With r2SCAN, we obtain for NbRh3Bi12 (R-3, No. 148) a density of 10.18 g/cm³, a formation energy with respect to competing phases of 118 meV/atom, an E_coh per atom of 3.16 eV per atom and a density of states at the Fermi level of 0.44 per eV per atom.
With r²SCAN+rVV10, we obtain for La2SnO5 (Pccn) a formation energy per atom of -3.11 eV per atom.
Calculations on Fe2TiAl (Fm-3m, No. 225) with r2SCAN yield a formation energy per atom of -0.26 eV per atom.
Calculations on TiSi2O5 (P1, No. 1) with r2SCAN (remark: the magnetic order is undecided) yield a total magnetic moment per atom of 0.12 μB per atom.
Calculations on Ag2CuSbO4 (P2/c, No. 13) (no spin) with r²SCAN+rVV10 yield a density of 7.17 g/cm³, an E_coh per atom of 3.92 eV per atom and a density of states at the Fermi level of 0.08 per eV per atom.
With r²SCAN+U, we obtain for spinel iron(II) orthogermanate a calculated band gap of 1.65 eV. As measured, Fe2GeO4 (Fd-3m) has an optical gap of 2.3 eV (spinel, single crystal, approximate, optical absorption edge).
With r2SCAN, we obtain for Ba2Mn2O5 (C2) a maximal altermagnetic spin-splitting energy of 0.20 eV, an average altermagnetic (AM) splitting of opposite-spin bands of 0.039 eV and an energy of the lowest non-altermagnetic order relative to the lowest altermagnetic order of 7.9 meV per magnetic atom.
Calculations on a Be2SiC2(10-10) slab (P63mc, No. 186) with r2SCAN yield an ionisation energy of 4.93 eV.
Calculations on ScNi4P2 (Cmmm, No. 65) with r2SCAN yield a formation energy per atom of -0.72 eV per atom.
With r2SCAN, we obtain for CaTcSiO5 (C2/c, No. 15) a volume of 11.8 A^3/atom.
With r²SCAN+rVV10, we obtain for HfSnWSe6 (P-1) a calculated lowest direct bandgap of 0.17 eV.
With r2SCAN, we obtain for MgHfTa2N4 (Pmma, No. 51) a formation energy per atom of -1.57 eV per atom.
With r2SCAN, we obtain for Zr3BN5 (P-6) a density of 5.09 g/cm³, a formation energy with respect to competing phases of 431 meV/atom and an E_coh per atom of 6.53 eV per atom.
With r²SCAN+rVV10, we obtain for Sc2Ag3Sb3 (P4mm, No. 99) a volume of 22.2 A^3/atom.
Calculations on Mo3Bi (C2/m, No. 12) with r²SCAN+rVV10 yield a density of 10.44 g/cm³, a formation energy with respect to competing phases of 30 meV/atom, an E_coh per atom of 5.11 eV per atom and a density of states at the Fermi level of 0.53 per eV per atom.
Calculations on Ti2Nb7WSe16 (P-6m2, No. 187) (double counting: fixed, bands: r2scan, kelvin: 600) with r²SCAN+DMFT at 600 K with a fixed double counting, paramagnetic yield a DMFT gap in the paramagnetic phase of 0.0 eV, a largest long-lived local moment of the paramagnet along a single axis from dynamical mean-field theory of 0.81 μ_B and a largest DMFT instantaneous on-site magnetic moment (z component) of 1.67 μ_B.
With r2SCAN, we obtain for Li3La2V4O12 (Cmmm, No. 65) a density of 5.04 g/cm³, a formation energy with respect to competing phases of 91 meV/atom, an E_coh per atom of 5.97 eV per atom and a density of states at the Fermi level of 0.09 per eV per atom.
Calculations on Ba2Co2O5 (I41/amd, No. 141) with r2SCAN yield a formation energy per atom of -1.95 eV per atom.
With r²SCAN+rVV10, we obtain for ZrBe2C2 (P-3m1, No. 164) a density of 4.71 g/cm³, a formation energy with respect to competing phases of 67 meV/atom, an E_coh per atom of 6.35 eV per atom and a density of states at the Fermi level of 0.06 per eV per atom.
With HSE06, we obtain for Cs6Ba2CaI12 (R-3, No. 148) a calculated band gap of 4.68 eV.
Calculations on Sc2WN4 (P21/m, No. 11) with r2SCAN yield a total magnetic moment per atom of 0.00 μB per atom.
With r2SCAN, we obtain for tetragonal dimanganese boride (I4/mcm, No. 140) a highest magnetic moment on any atom of 2.61 μ_B, a saturation magnetization of 0.03 T and a spin polarization ratio at the Fermi energy (absolute value) of 39 %.
With r2SCAN, we obtain for Mg2Ga2O5 (P-3m1, No. 164) a total magnetic moment per atom of 0.00 μB per atom.
Calculations on FrFe2Cl7 (P-1) with r²SCAN+U yield a total magnetic moment per atom of 0.00 μB per atom.
With r²SCAN+U, we obtain for Fe8Ti3O18 (Cm, No. 8) a total magnetic moment per atom of 0.00 μB per atom.
With r²SCAN+rVV10, we obtain for Lu2HgSiO6 (P42/nnm) a total magnetic moment per atom of 0.00 μB per atom.
With r2SCAN, we obtain for LiMn4Ru2Pt4Cu (P4/mmm, No. 123) a density of 12.71 g/cm³, a formation energy with respect to competing phases of 243 meV/atom, an E_coh per atom of 4.76 eV per atom and a density of states at the Fermi level of 0.63 per eV per atom.
With r²SCAN+rVV10, we obtain for indium(II) sulfide (I4/mmm, No. 139) a calculated lowest direct bandgap of 1.45 eV. In experiments on InS (Pnnm), the smallest direct gap is 2.44 eV (single crystal, 300 K, optical measurements).
With r2SCAN, we obtain for K7Ti7SbTe13 (P1, No. 1) a formation energy per atom of -0.99 eV per atom.
With r2SCAN, we obtain for lithium nitridoferrate(III) (Ia-3, No. 206) a shear elastic modulus of 87 GPa and an E-modulus of 203 GPa.
Calculations on ScRuSn2 (Pnma, No. 62) with r2SCAN yield a volume of 20.4 A^3/atom.
With r2SCAN, we obtain for Mo3Al4B2 (Cmcm, No. 63) a total magnetic moment per atom of 0.00 μB per atom.